K2NiF4-type Rb₂ZnF₄ in I4/mmm by vdW-DF2 -> atomic volume 18.1 A^3/atom
Cs₂Pd₂PtSe₄ in Fmmm, (010)-plane biaxial strain: -0.75% by GGA-PBEsol -> atomic volume 28.1 A^3/atom
Lu₂PbBr₂ in R3̄m by r2SCAN+D3(BJ) -> atomic volume 29.9 A^3/atom
Y₂ScAlN₄ in Pmmm by DFT-LDA -> atomic volume 12.1 A^3/atom
K₂In₂SiGe₃O₁₂ in P1 by r2SCAN meta-GGA -> atomic volume 13.1 A^3/atom
CrFeCoPb in F4̄3m by r2SCAN meta-GGA (remark: doubtful: the cells may be in different spin or electronic states, so their differences needn't come from the stated change) -> atomic volume 14.2 A^3/atom
GaAl₂BSb₄ in Pm by HSE06 hybrid DFT -> atomic volume 26.1 A^3/atom
Mg₂CdZnTe₄ in Pmm2 by PET-OMAD-S (machine-learned potential) -> atomic volume 32.1 A^3/atom
LaCuOTe in P4/nmm by LDA+U -> atomic volume 19.2 A^3/atom
ZrNi₂Si₂ in I4/mmm, (110)-plane biaxial strain: -1.5% by GAM -> atomic volume 12.8 A^3/atom; vs observed: unstrained ZrNi2Si2 (I4/mmm): volume 13.61 Å³/atom (diffraction)
Zr₂As in I4/mmm, uniaxial strain ε = -2% along [001] by HSE06 hybrid DFT -> atomic volume 19.3 A^3/atom
HfSnS₄ in P3̄m1, (0001)-plane biaxial strain: +1.5% by r2SCAN+D3(BJ) -> atomic volume 23.0 A^3/atom
Ge₃Pb₅ in R3m by DFT-LDA -> atomic volume 33.1 A^3/atom
TiNbWN₃ in Cm by GGA-PBEsol -> atomic volume 10.0 A^3/atom
wurtzite InAs by r2SCAN meta-GGA -> atomic volume 28.5 A^3/atom; vs observed: InAs (F-43m): volume 27.79 Å³/atom (diffraction)
Sr₂Ag₂PAs in P6̄m2, at a pressure of 1 GPa by HSE06 hybrid DFT -> atomic volume 23.8 A^3/atom
Sm2ZnIn in P4/mmm by GGA-PBEsol -> atomic volume 26.0 A^3/atom
PbZnSSe in P3m1 by r2SCAN meta-GGA -> atomic volume 25.5 A^3/atom
Pd₂MgCu₃ in P4/mmm by PET-OMAD-S (machine-learned potential) -> atomic volume 13.5 A^3/atom
Tl₂PtBr₄Cl₂ in I4/mmm by GGA-PBEsol -> atomic volume 27.8 A^3/atom
Ca2Al2Se5 in P-3m1, +1.5% biaxial strain in the (0001) plane by r2SCAN+D3(BJ) -> atomic volume 26.1 A^3/atom
Na₂PtP₂ in Cmcm by DFT-LDA -> atomic volume 19.8 A^3/atom
Li₃H₃ICl₂Br₃ in Cm by DFT-LDA -> atomic volume 20.3 A^3/atom
Y₂Sc₃In₂N₇ in R3m, (0001)-plane biaxial strain: -1.5% by GGA-PBEsol -> atomic volume 12.2 A^3/atom
SrSi in R3̄m by optB88-vdW -> atomic volume 30.1 A^3/atom; vs observed: SrSi (Cmcm): volume 27.64 Å³/atom (diffraction)
NaAcSbH in P6̄m2, uniaxial strain ε = +1% along [0001] by r2SCAN meta-GGA -> atomic volume 23.9 A^3/atom
RhCu2Ag2 in C2/m by HSE06 hybrid DFT -> atomic volume 14.6 A^3/atom
Ta₂SiGe in Amm2 by LAK -> atomic volume 16.3 A^3/atom
Cd4SnSe5 in I4/mmm, +2% uniaxial strain along [110] by DFT-LDA -> atomic volume 22.8 A^3/atom
8H-SiC in P63mc, at 2.5 GPa by GFN1-xTB (tight binding) -> atomic volume 11.1 A^3/atom; vs observed: SiC (8-layer polytype, P63mc) at ambient pressure: volume 10.34 Å³/atom (diffraction)
InGaAl₃P₅ in Imm2 by HSE06 hybrid DFT -> atomic volume 21.4 A^3/atom
Sc₂IrAg in Immm by r2SCAN meta-GGA -> atomic volume 18.0 A^3/atom